{"compound": "HfSc2CaO6", "space_group": "R-3", "method": "DFT-PBEsol", "G_Hill [GPa]": 62.94, "polycrystalline Young's modulus (Hill) [GPa]": 158.4, "C11 [GPa]": 296.0, "C12 [GPa]": 97.42, "C13 [GPa]": 42.74}
{"compound": "AlIn2Ca3", "space_group": "Cmmm", "method": "BEEF-vdW", "atomic volume [Å3/atom]": 28.4}
{"compound": "AlIn2BSb4", "space_group": "Amm2", "method": "SCAN", "electronic density of states near the Fermi level (within about 0.2 eV) [states/eV per atom]": 0.051}
{"compound": "In6PSb5", "space_group": "C222", "method": "DFT-PBEsol", "remark": "without LO-TO splitting", "maximum zone-center phonon frequency (no LO-TO splitting) [cm^-1]": 284}
{"compound": "TaV2MoC4", "space_group": "Pmm2", "method": "PET-OMAD-S (machine-learned potential)", "formation energy from the elements [eV atom⁻¹]": -0.40}
{"compound": "cinnabar-type CdTe", "space_group": "P3121", "measured": "CdTe (F-43m): highest zone-centre phonon 141 cm⁻¹ (Raman scattering)", "method": "Stillinger-Weber (force field)", "remark": "without LO-TO splitting", "maximum zone-center phonon frequency (no LO-TO splitting) [cm^-1]": 142}
{"compound": "In2MgGeN4", "space_group": "I-42m", "system": "-0.5% (100) biaxial strain", "method": "DFT (LDA)", "ΔE vs. the undeformed cell [meV/atom]": 0.438, "⟨σ_∥⟩ (tension positive) [GPa]": -0.940}
{"compound": "InCuAgSc", "space_group": "F-43m", "system": "-2% (001) biaxial strain", "method": "DFT-HSE06", "lowest ω_opt(Γ) (< 0 if imaginary) [cm^-1]": 106.1}
{"compound": "CdYCsCl6", "space_group": "P312", "method": "PBE0-1/3", "C33 [GPa]": 13.96, "C44 [GPa]": 5.22, "VRH Poisson's ratio": 0.327, "longitudinal acoustic velocity (polycrystalline average) [km s⁻¹]": 2.744, "S-wave velocity of the polycrystalline material [km s⁻¹]": 1.393, "Debye temperature from elastic constants [K]": 141.1}
{"compound": "Ba2CN2Br2", "space_group": "C2/m", "system": "-1.5% biaxial strain in the (001) plane, other dimensions held", "method": "DFT-r2SCAN", "lowest ω_opt(Γ) (< 0 if imaginary) [cm^-1]": 61.37, "direction-averaged optical dielectric constant": 3.238, "orientationally averaged refractive index in the long-wavelength limit": 1.800}
{"compound": "FeBi3O", "space_group": "Pm-3m", "system": "with the lattice vectors of Bi3GaO", "method": "MACE-MPA-0 (machine-learned potential)", "lowest ω_opt(Γ) (< 0 if imaginary) [cm^-1]": -153.1}
{"compound": "Nb5TaAs2P4", "space_group": "Imm2", "system": "-1% (001) biaxial strain", "method": "PET-OMAD-S (machine-learned potential)", "ΔE vs. the undeformed cell [meV/atom]": 3.106, "⟨σ_∥⟩ (tension positive) [GPa]": -3.103}